When tin diselenide [No. 122] (uniaxial ε_[110] = -4.5%, ε_⊥ = 0) is calculated with PBEsol (remark: doubtful: it relaxed to a cell whose proportions differ from the given one's by over 8%), the lowest q = 0 optical phonon frequency ν_opt (minus sign if imaginary) is 24.63 cm⁻¹.

When AgInGa4TeS3Se4 [No. 8] is calculated with HSE06, the formation energy is -0.6 eV atom⁻¹.

We ran TPSS on PtAlPb [No. 216] and found that its volume per atom is 21 Å3/atom.

When Ca3PtO4 [I4/mmm] is calculated with SOGGA11, the CBM effective mass is 0.83 m_e.

When MgZn3Si4As8 [No. 1] is calculated with r2SCAN, the theoretical band gap is 1.4 eV.

When Cs2OsO2F4 [No. 12] is calculated with r2SCAN, the avg. distance from Cs to its 12 NNs is 3.196 angstrom.

We ran r2SCAN on InGa4As4Sb [No. 160] and found that its formation energy is -0.3 eV atom⁻¹.

When ZrAgSn [No. 216] is calculated with PET-OMat-S (machine-learned potential) (remark: without LO-TO splitting), the maximum zone-center phonon frequency (no LO-TO splitting) is 175 cm⁻¹.

We ran PET-MAD-S 1.6 (machine-learned potential) on CuYTe2 [No. 122] and found that its C11 is 52.32 GPa, its C12 is 42.55 GPa, its C13 is 43.51 GPa, its C33 is 42.60 GPa and its C44 is 7.67 GPa.

When Ta3MoSi2C2 [P3m1] is calculated with MACE-MPA-0 (machine-learned potential), the formation energy is -0.4 eV atom⁻¹.

We ran PBEsol on KPH2 [No. 44] and found that its theoretical direct band gap is 2.039 eV.

When rock-salt yttrium nitride (+3.6% shear, axes [001] and [110]) is calculated with r2SCAN+rVV10, the total energy per atom referenced to zero strain is 7.748 meV per atom and the stress in shear is 4.733 GPa.

We ran PET-MAD-S 1.6 (machine-learned potential) on barium hexafluorotitanate [No. 225] and found that its lowest q = 0 optical phonon frequency ν_opt (minus sign if imaginary) is -54.37 cm⁻¹.

When Li4CuNBrCl [Imm2] (-0.5% biaxial strain in the (010) plane) is calculated with PBEsol, the volume per atom is 16 Å3/atom.

When Rb2LiGaF6 [No. 225] is calculated with r2SCAN, the formation energy is -3.1 eV atom⁻¹.

When Zr3S5Te [P3m1] (-1.5% uniaxial strain along [11-20]) is calculated with LDA+SOC, the N(E) within ~0.2 eV of E_F is 0.205 states/eV per atom.

When AuSn [No. 63] is calculated with r2SCAN (remark: doubtful: two programs disagree under PBEsol), the average nearest-neighbour interatomic distance is 2.818 angstrom and the closest interatomic contact involving gold is 2.818 angstrom.

We ran r2SCAN on Al2STe2 [No. 44] and found that its direction-averaged optical dielectric constant is 5.916 and its static refractive index n(0) averaged over directions is 2.432.

We ran HSE06 on CdZn3Se3Te [No. 8] (uniaxial [001] strain of +1.5%) and found that its lowest q = 0 optical phonon frequency ν_opt (minus sign if imaginary) is 35.71 cm⁻¹.

When Ba2Bi2O2S3 [No. 12] ((100) plane strained biaxially by -2.25%, remaining dimensions unchanged) is calculated with r2SCAN, the total energy per atom referenced to zero strain is 8.123 meV per atom and the average in-plane normal stress (+ tensile, − compressive) is -2.459 GPa.

When Y3InS [No. 221] is calculated with PBEsol (remark: without LO-TO splitting), the maximum zone-center phonon frequency (no LO-TO splitting) is 436 cm⁻¹.

When YGaTe2 [No. 38] is calculated with PBEsol, the formation energy is -1.0 eV atom⁻¹.

We ran HSE06 on LaScGa4 [No. 191] and found that its N(E) within ~0.2 eV of E_F is 0.454 states/eV per atom.

We ran r2SCAN on cubic BaFeO3 ((111) biaxial strain, ε = +2.4%) and found that its volume per atom is 13 Å3/atom. In experiments on unstrained BaFeO3 (R3m), the volume is 13.08 Å³/atom (293 K, diffraction).

We ran MS1 on Ca4Te3O [No. 221] and found that its formation energy is -1.7 eV atom⁻¹.

When KAuS [No. 63] is calculated with r2SCAN, the theoretical direct band gap is 2.663 eV.

We ran PBEsol on CsBiSTe [No. 160] and found that its isotropic shear modulus μ (Hill approximation) is 17.31 GPa, its polycrystalline Young's modulus (Hill) is 44.14 GPa, its C11 is 56.09 GPa, its C12 is 17.26 GPa and its C13 is 22.42 GPa.

When AlN [Fm-3m] is calculated with r2SCAN, the unit-cell parameter a is 4.034 angstrom, the crystal density is 4.149 g/cm^3, the average nearest-neighbour interatomic distance is 2.017 angstrom and the avg. distance from Al to its 6 NNs is 2.017 angstrom. In the lab, it shows a = 4.043 Å (rock salt (B1)). In the lab, AlN (point group 6mm, P63mc) shows a density of 3.26 g/cm³.

We ran r2SCAN on Heusler TiCu2Al (uniaxial [110] strain of +3%) and found that its volume per atom is 14 Å3/atom. As measured, unstrained TiCu2Al (Fm-3m) has a volume of 13.66 Å³/atom (diffraction).

We ran PBEsol on NbTa3Si2 [Fmm2] (on the lattice of HfTa3Si2) and found that its room-temperature resistivity is 44 micro-ohm cm.

We ran PBEsol+D3(BJ)+U on CaZn2GaSi [No. 107] and found that its N(E) within ~0.2 eV of E_F is 0.197 states/eV per atom.

We ran PBEsol on Ge4SnSSe4 [No. 160] and found that its crystal density is 5.649 g/cm^3, its average nearest-neighbour interatomic distance is 2.686 angstrom, its unit-cell parameter a is 3.940 angstrom, its c is 49.66 angstrom and its Ge-site bond length averaged over the 6 nearest neighbours is 2.797 angstrom.